Computed values

Q: What does PBE+D3 give for Al_As× (site 2 of 2) in orthorhombic ordered AlP₀.₄As₀.₆ (Imm2, #44) (30-atom cell, from the pure elements) (remark: doubtful: it includes the strain energy of another functional's geometry)?
A: The formation energy is 3.87 eV.

Q: What does TPSS give for Sb_Sn (site 2 of 2) in monoclinic ordered Sn₀.₅Si₀.₅O₂ (P2, #3) (1 in 6)?
A: The net spin moment of the cell is 1 μB and the largest spin moment on one atom is 0.205 μB.

Q: What does r²SCAN give for cubic ordered CuBr₀.₇₅Cl₀.₂₅ (P4̄3m, #215)?
A: The volume is 21.7 Å³/atom.

Task: estimate the GGA-PBEsol result for V_Ge× (site 3 of 4) in orthorhombic ordered Si₀.₃₇₅Ge₀.₆₂₅ (Pmm2, #25) (under +0.75% of biaxial strain in the (100) plane ({110} on the underlying cubic axes), 32-atom cell, Ge-rich) (remark: doubtful).
Answer: formation energy 3.11 eV

Task: estimate the SevenNet-0 (machine-learned potential) result for TiSiGe (P2/c).
Answer: volume 15.2 Å³/atom

Q: What does SCAN give for monoclinic scandium indium oxide (ScIn₃O₆) (Pc, #7) (remark: doubtful)?
A: The hole mass (harmonic mean over directions) is 1.678 m_e.

Q: What does PBE+D3(BJ) give for a sheet of Bi2Te3 (R-3m) (1 layer)?
A: The cleavage energy is 0.45 J/m2.

Q: What does GGA-PBE give for the (100) face of monoclinic ordered Hf₀.₅Zr₀.₅O₂ (P2₁, #4) (5.1 Å film)?
A: The ionization energy is 7.33 eV.

Q: What does EAM (force field) give for the (110) face of orthorhombic intermetallic FeCoPt₂ (Pmmm, #47) (8.7 Å film)?
A: The surface energy is 2.46 J/m2.

Q: What does rigid-ion Morse (force field) give for orthorhombic TiSiO₄ (Pmc2₁, #26)?
A: The shear modulus (Hill average) is 30.14 GPa, the Young's modulus (Hill average) is 63.56 GPa, the Poisson's ratio (Hill average) is 0.055, the longitudinal speed of sound in a polycrystal is 5.607 km/s, the transverse speed of sound in a polycrystal is 3.849 km/s and the elastic Debye temperature is 467.3 K.

In experiments on CdTiO3 (R-3), the band gap is 4.03 eV (film, 174.85 nm, UV-Vis transmission).
Task: estimate the r²SCAN result for the (101̄1) face of rhombohedral CdTiO₃ (17.3 Å film).
Answer: computed band gap 3.31 eV

Q: What does GGA-PBEsol give for Li_Pd (next to 2 Pd, 8 Si and 4 Ti) in tetragonal titanium molybdenum palladium silicide (TiMoPd₂Si₄) (P4/mmm, #123) (1 in 8)?
A: The density of states within about 0.4 eV of the Fermi level is 0.449 states/eV per atom.